1. SnSi4C5 (P3m1), [1-100], [11-20] shear strain component = +2.25%: HSE06@PBE computed band gap 1.5 eV
2. WMoSe4 (P-3m1): DFT (LDA) computed smallest direct gap 1.165 eV [experimental value: WMoSe4 (alloy, P63/mmc): smallest direct gap = 1.6 eV (80 K, reflectance)]
3. indium gallium aluminum nitride (InGa2Al3N6) (P3m1), (10-10) biaxial strain, ε∥ = -2.4%, ε⊥ = 0: PBE0 computed band gap 3.3 eV
4. zirconium tin chloride (ZrSnCl6) (P-31m): rev-vdW-DF2 volume 30 Å³/atom
5. half-Heusler NiFeSb: DFT (LDA) (remark: not the ground state) formation energy 0.1 eV/atom
6. anatase-type ZrO2 (I41/amd): B3LYP computed band gap 5.9 eV [experimental value: ZrO2 (phase not stated): band gap = 5.8 eV (indirect)]
7. Pt2Ni2SiGe3 (Pm): DFT-PBEsol density of states within about 0.2 eV of the Fermi level 0.301 states/eV per atom
8. indium gallium nitride (InGaN2) (P3m1): HSE06@PBE computed smallest direct gap 1.346 eV [experimental value: In0.5Ga0.5N (alloy, wurtzite, P63mc): band gap = 1.75 eV (film, 295 K, optical absorption)]
9. Nb2Ti2CN3 (Cmmm), ε_[001] = -2.25%, uniaxial: DFT-PBEsol computed band gap 0.0 eV
10. cesium lead iodide dibromide (CsPbIBr2) (P4/mmm): GW (G0W0@PBE) computed smallest direct gap 1.952 eV
11. perovskite MgGeO3 (Pnma): SevenNet-l3i5 (machine-learned potential) shear modulus (Hill average) 105.8 GPa, Young's modulus (Hill average) 266.7 GPa, Poisson's ratio (Hill average) 0.261, longitudinal speed of sound in a polycrystal 8.056 km/s, transverse speed of sound in a polycrystal 4.580 km/s, elastic Debye temperature 714.5 K [experimental value: MgGeO3 (ilmenite structure, R-3): longitudinal speed of sound = 7.97 km/s (polycrystal), transverse speed of sound = 4.21 km/s (polycrystal)]
12. indium aluminum phosphide (InAlP2) (P-4m2), biaxially strained by +1.6% in the (001) plane: HSE06@PBE computed band gap 2.3 eV [experimental value: Al0.5In0.5P (alloy, F-43m): smallest direct gap = 2.61 eV (film, 6e+17 carriers per cm³, p-type cladding layer in laser structure, photoreflectance)]
13. CrN (I4/mmm), +2.4% biaxial strain in the (001) plane, other dimensions held: PW91 magnetic moment 0.0 μB/atom
14. zirconium tantalum silicide (ZrTa3Si4) (Pmm2): DFT-PBE density of states within about 0.2 eV of the Fermi level 0.469 states/eV per atom
15. cubic boron arsenide, under 4 GPa pressure: PBE+SOC computed smallest direct gap 3.083 eV [experimental value: BAs (zinc blende, F-43m) at ambient pressure: smallest direct gap = 4.12 eV (300 K, spectroscopic ellipsometry)]
16. magnesium zinc aluminum oxide (MgZnAl4O8) (F-43m), biaxially strained by +1.5% in the (111) plane: AM05 computed smallest direct gap 4.139 eV
17. TlZnVO4 (P21): PBE+U largest spin moment on one atom 0.000 μB
18. SrMg2Pb intermetallic (P4/mmm): DFT (LDA) density of states within about 0.2 eV of the Fermi level 0.516 states/eV per atom, mean Fermi velocity 6.286 10⁵ m/s
19. titanium niobium oxide (TiNbO4) (P-4m2): SCAN magnetic moment 0.2 μB/atom
20. hafnium zirconium nitride (Hf4ZrN5) (R-3m), under 15 GPa pressure: PET-MAD-S 1.6 (machine-learned potential) volume 11 Å³/atom
21. CoNi3GeSi (P3m1), lattice parameters set to PdNi3GeSi values: DFT-PBEsol resistivity times mean free path, ρλ (along c) 22.24 10⁻¹⁶ Ω m²
22. In2PSb (R3m): DFT-PBE density of states within about 0.2 eV of the Fermi level 0.049 states/eV per atom
23. LaB2 (P6/mmm), +3% biaxial strain in the (11-20) plane: DFT-PBEsol lattice constant a 3.345 Å, lattice constant c 4.388 Å, density 6.470 g/cm³, mean distance to the nearest neighbour 2.169 Å, shortest distance from B to its first shell of neighbours 1.806 Å, longest distance from B to its first shell of neighbours 2.096 Å
24. cubic rhenium trioxide, under 10 GPa pressure: AM05 volume 13 Å³/atom [experimental value: ReO3 (Pm-3m) at ambient pressure: volume = 13.02 Å³/atom (diffraction)]
25. gallium aluminum oxide (Ga3AlO6) (Cm), ε_[001] = +3%, uniaxial: DFT-PBEsol lattice constant a 12.00 Å, lattice constant b 3.025 Å, lattice constant c 5.941 Å, density 5.285 g/cm³, mean distance to the nearest neighbour 1.844 Å, shortest distance from Ga to its first shell of neighbours 1.830 Å
26. W3Mo2 intermetallic (C2/m), biaxially strained by -0.8% in the (001) plane: PET-OMat-S (machine-learned potential) energy relative to the unstrained cell 3.320 meV/atom, mean in-plane stress, positive in tension -4.185 GPa
27. Hg4S2SeTe (P3m1): DFT-PBEsol (remark: doubtful) mean distance to the nearest neighbour 2.601 Å, lattice constant c 14.18 Å
28. hafnium tantalum silicide (HfTaSi4) (Pmma): SevenNet-0 (machine-learned potential) bulk modulus 156 GPa
29. YGa3 intermetallic (Pm-3m): DFT (LDA) bulk modulus 81 GPa
30. sodium silver chloride (NaAgCl2) (P4/mmm), biaxially strained by +1.6% in the (110) plane: SevenNet-l3i5 (machine-learned potential) volume 23 Å³/atom
31. SnGeO4 (P-421m): DFT-r2SCAN volume 11 Å³/atom
32. SnGeSb4Te8 (C2/m): MACE-MPA-0 (machine-learned potential) bulk modulus 38 GPa